DFT results

[r2SCAN+rVV10] tetragonal Ti-Co-Ga compound Ti₂CoGa (110) surface (P4/mmm), 7.8 Å thick: DOS near EF (about ±0.2 eV) = 0.893 states/eV per atom
[PET-OMat-S (machine-learned potential)] tetragonal Al₂GeS (I-42d): elastic stiffness coefficient c44 = 42.93 GPa, Poisson's ratio (Hill) = 0.265, aggregate compressional wave velocity VP = 6.002 km/s, polycrystalline shear wave velocity = 3.392 km/s, Debye temperature (elastic) = 398.6 K
[DFT (PBEsol)] Ag3Sn (I4/mmm): DOS near EF (about ±0.4 eV) = 0.286 states/eV per atom
[DFT-LDA] HfNi2Si2 (I4/mmm), Zn substituting for Si, 1 in 10: DOS near EF (about ±0.4 eV) = 0.598 states/eV per atom
[HSE06 hybrid DFT] LaCrFeP2 (I-4m2), V substituting for Cr, 1 in 5: DOS near EF (about ±0.4 eV) = 0.301 states/eV per atom, spin polarisation in the vicinity of the Fermi level = -5.00 %, total spin magnetic moment of the cell = 18.92 Bohr magnetons, max. atomic spin moment ms = 2.160 Bohr magnetons
[PET-MAD-S 1.6 (machine-learned potential)] Rh (Fm-3m), neutral Rh interstitial, 27-atom cell, from the pure elements: defect formation energy = 7.41 eV
[HSE06 hybrid DFT] tetragonal Sc-Zr-In compound ScZr₄In₅ (P4/mmm): DOS near EF (about ±0.2 eV) = 0.537 states/eV per atom
[DFT (PBEsol)] orthorhombic Sr-Zn-Ga compound SrZnGa₂ (Cmcm): atomic volume = 20.6 Å3/atom
[vdW-DF3-opt2] tetragonal YRh₂GaSi (yttrium rhodium gallium silicide) (P4/nmm): DOS near EF (about ±0.4 eV) = 0.577 states/eV per atom
[r2SCAN meta-GGA] tetragonal Hf-Ni compound HfNi₈ (I4/mmm): net spin moment = 0.36 μB per atom
[MACE-MPA-0 (machine-learned potential)] VIrRh4 (Cmmm): atomic volume = 14.0 Å3/atom
[HSE06 hybrid DFT] Zr6NiSi5 (C2/m), close pair (remark: doubtful: it includes the strain energy of another functional's geometry): E_int of the pair (< 0 for attraction) = 1.298 eV
[HSE06 hybrid DFT] LaCrSe3 (Pnma), (010) surface, 3.9 Å film: net spin moment = 0.60 μB per atom
[DFT-LDA] orthorhombic Ga₅Al₂As₇ (gallium aluminum arsenide) (Imm2), point defect V_Al[0], 28-atom host supercell (remark: doubtful): theoretical maximum bandgap in the neighbourhood of the Fermi energy = 0.213 eV
[DFT (PBEsol)] orthorhombic Ag-Cu-In-Bi compound AgCuIn₂Bi₂ (F222), point defect Bi_Ag[0], 36-atom host supercell, chemical potentials taken from the elemental phases: defect formation energy = 1.03 eV
[HISS] tetragonal Ag₂CdI₄ (silver cadmium iodide) (I-42m), (101) slab, 22.7 Å thick: theoretical band gap = 3.54 eV
[r2SCAN meta-GGA] Zn3V2O8 (R-3m): elastic stiffness coefficient c33 = 244.0 GPa, elastic stiffness coefficient c44 = 54.32 GPa, Poisson's ratio (Hill) = 0.329, aggregate compressional wave velocity VP = 6.505 km/s, polycrystalline shear wave velocity = 3.284 km/s, Debye temperature (elastic) = 492.5 K
[PBEsol+DMFT] tetragonal LaPdNiSb₂ (lanthanum palladium nickel antimonide) (P4/nmm), (100) slab, 4.6 Å thick: largest long-lived d-shell local moment in the paramagnetic state = 0.088 Bohr magnetons, max. instantaneous d moment = 1.008 Bohr magnetons, quasiparticle mass renormalisation = 1.168
[r2SCAN meta-GGA] ThSi2-type YSi₂ (110) surface, 11.1 Å thick: surface energy = 0.75 J m⁻²
[DFT (PBEsol)] Tm2Si2O7 (C2/m), (110) surface, 5.3 Å film (remark: not the ground state): avg. NN distance rNN = 1.728 Å, height difference between the highest and lowest nuclei in the film = 4.104 Å, shortest interatomic distance d_min = 1.623 Å
[SOGGA11] triclinic Pt-Cu-Al compound Pt₄Cu₃Al₃ (P1): DOS near EF (about ±0.4 eV) = 0.407 states/eV per atom
[r2SCAN meta-GGA] trigonal NaLiTa₂S₄ (sodium lithium tantalum sulfide) (P-3m1): ΔEf = -1.43 eV per atom
[HSE06 hybrid DFT] tetragonal Zr-In-Al compound ZrInAl₂ (100) surface (I-4m2), 6.0 Å thick: workfunction = 4.16 eV
[r2SCAN meta-GGA] orthorhombic ordered Sn₀.₆Si₀.₂Ge₀.₂ (Imma): bulk modulus B = 54 GPa
[DFT-LDA] KBiO3 (Pn-3), neutral K vacancy (3-fold site), 60-atom cell (remark: doubtful: the moment doesn't fit the electron count, so bands are partly filled on this k-mesh): total spin magnetic moment of the cell = 0.799 Bohr magnetons, max. atomic spin moment ms = 0.035 Bohr magnetons
[r2SCAN meta-GGA] tetragonal Ca-Ag-Al compound CaAgAl₆ (P4/mmm), point defect Ag_Ca[0], 32-atom host supercell: DOS near EF (about ±0.4 eV) = 0.273 states/eV per atom
[DFT (PBEsol)] W2ReO9 (Cmmm), neutral Re-on-W antisite, 24-atom cell: DOS near EF (about ±0.4 eV) = 0.267 states/eV per atom
[HSE06 hybrid DFT] triclinic Mn₂V₂O₇ (manganese vanadium oxide) (P-1), point defect Vac_V[0], 66-atom host supercell: theoretical maximum bandgap in the neighbourhood of the Fermi energy = 1.190 eV, theoretical energy of the lowest unoccupied state relative to the highest occupied state = 1.190 eV, total spin magnetic moment of the cell = 55 Bohr magnetons, max. atomic spin moment ms = 4.298 Bohr magnetons [lab value: undoped Mn2V2O7 (beta, monoclinic thortveitite-like, C2/m): band gap = 1.75 eV (powder, UV-vis diffuse reflectance)]
[DFT (PBEsol)] chalcopyrite AgGaTe₂: theoretical maximum bandgap in the neighbourhood of the Fermi energy = 0.270 eV, theoretical energy of the lowest unoccupied state relative to the highest occupied state = 0.270 eV [lab value: band gap = 1.15 eV]
[HSE06 hybrid DFT] tetragonal CdHg₄S₄Te (I-4m2): theoretical band gap = 0.16 eV
[rSCAN] cubic K₂CoF₆ (potassium cobalt fluoride) (Fm-3m): max. atomic spin moment ms = 3.449 Bohr magnetons
[SevenNet-l3i5 (machine-learned potential)] orthorhombic La₃Ni₂Ge₂ (lanthanum nickel germanide) (Immm), (010) slab, 8.6 Å thick: surface energy = 0.88 J m⁻²